Simulation summary

Compound & Symmetry & Case & observed & Theory & Result \\
\hline
ZnGa2SnAs4 (zinc gallium tin arsenide) & I-42m & - & - & r2SCAN & crystal density 5.391 g/cm3; average nearest-neighbor distance 2.474 Å; lattice parameter a 5.761 Å; unit-cell parameter c 11.57 Å; mean bond length between the Zn site and its 4 nearest neighbours 2.448 Å \\
LaCu2Al3 & P6/mmm & - & - & r2SCAN & crystal density 5.452 g/cm3; average nearest-neighbor distance 2.680 Å; lattice parameter a 5.450 Å; unit-cell parameter c 4.107 Å; mean bond length between the Cu site and its 6 nearest neighbours 2.587 Å \\
La2Co2RhNi intermetallic & C2/m & - & - & PBEsol & crystal density 9.555 g/cm3; average nearest-neighbor distance 2.682 Å; lattice parameter a 8.911 Å; b lattice parameter 5.001 Å; unit-cell parameter c 5.238 Å; conventional-cell β 123.9 ° \\
Y3SnSb4 (yttrium tin antimonide) & Pm-3m & - & - & r2SCAN & crystal density 5.994 g/cm3; average nearest-neighbor distance 3.115 Å; lattice parameter a 6.229 Å; average nearest-neighbor distance around Sn (CN = 6) 3.115 Å; average nearest-neighbor distance around Y (CN = 6) 3.115 Å \\
Sr2KNSe & P4/mmm & - & - & r2SCAN & crystal density 3.763 g/cm3; average nearest-neighbor distance 2.770 Å; lattice parameter a 5.090 Å; unit-cell parameter c 5.235 Å; mean bond length between the K site and its 2 nearest neighbours 2.617 Å \\
Li5Pd intermetallic & P-62m & - & - & r2SCAN & crystal density 2.429 g/cm3; average nearest-neighbor distance 2.714 Å; lattice parameter a 4.949 Å; unit-cell parameter c 4.549 Å; mean bond length between the Li site and its 12 nearest neighbours 2.845 Å \\
cubic TiBaO3 & Pm-3m & - & density = 6.014 g/cm³ (cubic, X-ray density, powder XRD Rietveld), a = 3.996 Å (cubic perovskite) & r2SCAN & crystal density 6.077 g/cm3; average nearest-neighbor distance 2.163 Å; lattice parameter a 3.994 Å; average nearest-neighbor distance around Ba (CN = 12) 2.824 Å \\
ordered In1.5Ga1.5NPAs & P1 & - & - & r2SCAN & crystal density 5.503 g/cm3; average nearest-neighbor distance 2.194 Å; lattice parameter a 6.566 Å; b lattice parameter 6.576 Å; unit-cell parameter c 6.715 Å; average nearest-neighbor distance for gallium atoms 2.053 Å \\
CdPtF6 (cadmium platinum fluoride) & R-3 & - & density = 6.28 g/cm³ (LiSbF6 type, powder), a = 5.12, c = 14.62 Å (LiSbF6 type, powder) & r2SCAN & crystal density 6.343 g/cm3; average nearest-neighbor distance 1.979 Å; unit-cell parameter c 14.67 Å; mean bond length between the Cd site and its 6 nearest neighbours 2.231 Å \\
Nb2Ga3Pd3 & C222 & - & - & r2SCAN & crystal density 9.498 g/cm3; average nearest-neighbor distance 2.769 Å; lattice parameter a 5.698 Å; b lattice parameter 7.772 Å; unit-cell parameter c 5.639 Å; average nearest-neighbor distance around Pd (CN = 12) 2.804 Å \\
Mg2Li intermetallic & C2/c & - & - & r2SCAN & crystal density 1.435 g/cm3; average nearest-neighbor distance 3.038 Å; lattice parameter a 9.201 Å; b lattice parameter 5.527 Å; unit-cell parameter c 5.926 Å; conventional-cell β 121.4 ° \\
Mg3Zn3SnO8 (magnesium zinc tin oxide) & C2/m & - & - & r2SCAN & crystal density 5.429 g/cm3; average nearest-neighbor distance 2.094 Å; lattice parameter a 8.567 Å; b lattice parameter 8.583 Å; unit-cell parameter c 6.055 Å; conventional-cell β 134.9 ° \\
RbRaF6 & Pm-3 & +2% uniaxial strain along [001] & - & r2SCAN & crystal density 5.016 g/cm3; average nearest-neighbor distance 2.261 Å; distance from radium to the closest atom in its first coordination shell 2.781 Å; d_max from Ra to its first coordination shell 2.824 Å; average strain perpendicular to the loading direction -0.728 % \\
Cu2GeSTeSe & P21 & - & - & r2SCAN & crystal density 5.504 g/cm3; average nearest-neighbor distance 2.341 Å; lattice parameter a 6.810 Å; b lattice parameter 6.507 Å; unit-cell parameter c 6.835 Å; conventional-cell β 119.2 ° \\
ordered AlAs0.8Sb0.2 & I-4m2 & - & - & r2SCAN & crystal density 3.832 g/cm3; average nearest-neighbor distance 2.489 Å; lattice parameter a 4.087 Å; unit-cell parameter c 28.87 Å; mean bond length between the Al site and its 4 nearest neighbours 2.503 Å \\
ordered Ba0.25Sr0.75CaSb & Amm2 & - & - & r2SCAN & crystal density 4.088 g/cm3; average nearest-neighbor distance 3.368 Å; lattice parameter a 6.966 Å; b lattice parameter 6.967 Å; unit-cell parameter c 17.53 Å; average nearest-neighbor distance around Sr (CN = 13) 3.917 Å \\
KBiTi2O6 (potassium bismuth titanium oxide) & Pmm2 & - & K0.5Bi0.5TiO3 (alloy, tetragonal, P4mm): density = 5.77 g/cm³ (ceramic, 298 K, X-ray density, powder XRD Rietveld) & HSE06 & crystal density 5.428 g/cm3; average nearest-neighbor distance 1.974 Å; lattice parameter a 3.758 Å; b lattice parameter 7.606 Å; unit-cell parameter c 4.708 Å; mean bond length between the K site and its 4 nearest neighbours 2.803 Å \\
CaSnSe2 (calcium tin selenide) & R-3m & - & - & PBEsol & crystal density 5.006 g/cm3; average nearest-neighbor distance 2.958 Å; lattice parameter a 4.184 Å; unit-cell parameter c 20.79 Å; mean bond length between the Ca site and its 6 nearest neighbours 2.942 Å \\
Bi3Mg4K2Cs2Sb & I4mm & - & - & HSE06 & crystal density 4.505 g/cm3; average nearest-neighbor distance 3.220 Å; lattice parameter a 6.982 Å; unit-cell parameter c 18.00 Å; mean bond length between the Bi site and its 4 nearest neighbours 3.007 Å \\
Mg2Cu3PtZn6 intermetallic & Imm2 & - & - & r2SCAN & crystal density 7.592 g/cm3; average nearest-neighbor distance 2.556 Å; lattice parameter a 4.984 Å; b lattice parameter 8.368 Å; unit-cell parameter c 8.670 Å; average nearest-neighbor distance around Pt (CN = 6) 2.575 Å \\
Sr2CdBi2 intermetallic & Cmc21 & - & - & r2SCAN & crystal density 6.555 g/cm3; average nearest-neighbor distance 3.137 Å; lattice parameter a 4.879 Å; b lattice parameter 18.26 Å; unit-cell parameter c 8.024 Å; mean bond length between the Cd site and its 4 nearest neighbours 3.021 Å \\
beta-Ge3N4 & P63/m & - & a = 8.038, c = 3.074 Å (powder); Ge3N4 (rhombohedral, R-3): density = 5.25 g/cm³ (pycnometry) & r2SCAN & crystal density 5.256 g/cm3; average nearest-neighbor distance 1.836 Å; lattice parameter a 8.051 Å; unit-cell parameter c 3.083 Å; mean bond length between the Ge site and its 4 nearest neighbours 1.839 Å \\
Ge3C & R3m & - & - & r2SCAN & crystal density 5.545 g/cm3; average nearest-neighbor distance 2.122 Å; lattice parameter a 3.627 Å; unit-cell parameter c 18.13 Å; mean bond length between the C site and its 4 nearest neighbours 2.131 Å \\
Mg2Pt intermetallic & C2/c & - & - & r2SCAN & crystal density 8.051 g/cm3; average nearest-neighbor distance 2.751 Å; lattice parameter a 8.471 Å; b lattice parameter 4.993 Å; unit-cell parameter c 5.935 Å; conventional-cell β 126.8 ° \\